compound  symmetry  system  measured  theory  volume [Å³/atom]
LaNiAs  I41md  no spin  -  GGA-PBE  20.8
cubic Li3Mg8Si4  Pm-3m, #221  -  -  r²SCAN  18.4
orthorhombic BaRh3P3  Fmmm, #69  -  -  r²SCAN+rVV10  20.9
tetragonal LiCu2SbS4  P-42m, #111  -  -  HSE  20.1
monoclinic Na2CuFeO4  P2_1/m, #11  -  -  r²SCAN+U  10.3
cubic Cs2ThI6  Fm-3m, #225  -  -  GGA-PBE  52.5
orthorhombic LaMnO3 (lanthanum manganite)  Imma, #74  -  LaMnO3 (Pnma): volume 12.24 Å³/atom (diffraction)  r²SCAN+U  12.1
B19 TiPt  -  -  TiPt (Pm-3m): volume 16.26 Å³/atom (diffraction)  r²SCAN  15.5
Yb2PdPb  Fm-3m  -  -  GGA-PBE  25.3
FeO(OH)  P1  -  FeO(OH) (Cmc21): volume 9.31 Å³/atom (diffraction)  r²SCAN  9.2
tetragonal MnAl2O4 (manganese aluminate)  I-4, #82  -  -  r²SCAN  12.5
α-gallium arsenate  -  -  volume 13.63 Å³/atom (293 K, diffraction)  r²SCAN  13.8
cubic Sr2MnMoO6  Fm-3m, #225  -  Sr2MnMoO6 (P21/c): volume 12.81 Å³/atom (diffraction)  GGA-PBEsol  11.4
BaSb2O6  P-31m  -  volume 15.59 Å³/atom (294 K, diffraction)  HSE  15.8
Lu2TeO6  P42/mnm  -  -  r²SCAN+rVV10  12.9
cubic HgTa2O6  Fm-3m, #225  -  -  r²SCAN  13.6
rhombohedral Y2MnFe3  R-3m, #166  -  -  r²SCAN  17.3
monoclinic KNbWO6  Cc, #9  -  -  r²SCAN+rVV10  15.6
monoclinic PH5Cl4  C2/m, #12  -  -  r²SCAN+D4  18.2
cubic LaCoSi  P2_13, #198  -  -  GGA-PBE  19.9
hexagonal CsTaSe3  P6_3mc, #186  -  -  r²SCAN+rVV10  30.1
orthorhombic Cs5GdTeSe3  Pmn2_1, #31  -  -  GGA-PBE  53.9
orthorhombic KAgPtO2  Cmcm, #63  -  -  HSE  16.7
cubic Ba2ZrSnO6  Fm-3m, #225  -  -  GGA-PBE  14.8
MgOs2Si2  I4/mmm  -  -  GGA-PBE  16.2
orthorhombic KMnAlH7  Cmme, #67  -  -  GGA-PBE  9.1
orthorhombic Cs4SrMnS4  I222, #23  -  -  GGA-PBE  37.4
rhombohedral Ba2IrCl  R-3m, #166  -  -  r²SCAN+rVV10  32.4
KMgInSb2  P3m1  -  -  HSEsol  32.2
orthorhombic BaIn  Cmcm, #63  -  -  r²SCAN  36.5
monoclinic PdSO4 (palladium sulfate)  C2/c, #15  -  -  r²SCAN  14.2
cubic Ag2ZrIn  Fm-3m, #225  -  -  r²SCAN  19.3